{"formula": "hexagonal lithium cadmium borate", "xc": "an optimally tuned hybrid with spin-orbit coupling", "calculated Eg [eV]": 5.37}
{"formula": "MgVO(PO4)", "sg": "C2/c", "xc": "r²SCAN", "calculated Eg [eV]": 0.60}
{"formula": "cubic rubidium hexaiodotellurate(IV)", "lab value": "Rb2TeI6 (P4/mnc): optical gap = 1.43 eV (optical)", "xc": "r²SCAN", "calculated Eg [eV]": 1.53}
{"formula": "barium tungsten oxide", "sg": "No. 121", "xc": "HSE", "calculated Eg [eV]": 6.31}
{"formula": "K2UTcO6", "sg": "P-1", "xc": "r²SCAN", "calculated Eg [eV]": 0.77}
{"formula": "CsAuSe₃", "sg": "No. 15", "xc": "HSE", "calculated Eg [eV]": 1.76}
{"formula": "NiCo(TeO₃)₂", "sg": "No. 4", "xc": "r2SCAN+U", "calculated Eg [eV]": 3.10}
{"formula": "Rb₂NiMnCl₆", "sg": "No. 123", "xc": "r2SCAN+U", "calculated Eg [eV]": 2.58}
{"formula": "Li₂NiGaO₄", "sg": "No. 2", "xc": "r2SCAN+U", "calculated Eg [eV]": 0.76}
{"formula": "Ba₂Os₃Ir₉P₄", "sg": "No. 107", "xc": "r²SCAN", "calculated Eg [eV]": 0.00}
{"formula": "NaNbO₂", "sg": "No. 194", "xc": "HSE", "calculated Eg [eV]": 2.27}
{"formula": "Ta₂TcN₂", "sg": "No. 139", "xc": "r²SCAN", "calculated Eg [eV]": 0.00}
{"formula": "NaLuO₂", "sg": "No. 166", "xc": "HSE", "calculated Eg [eV]": 5.59}
{"formula": "Ni₆Se₅F", "sg": "No. 35", "xc": "r2SCAN+rVV10", "calculated Eg [eV]": 0.00}
{"formula": "FeMoF₆", "sg": "No. 13", "xc": "r2SCAN+U", "calculated Eg [eV]": 1.81}
{"formula": "RbS", "sg": "No. 194", "xc": "HSE", "calculated Eg [eV]": 2.85}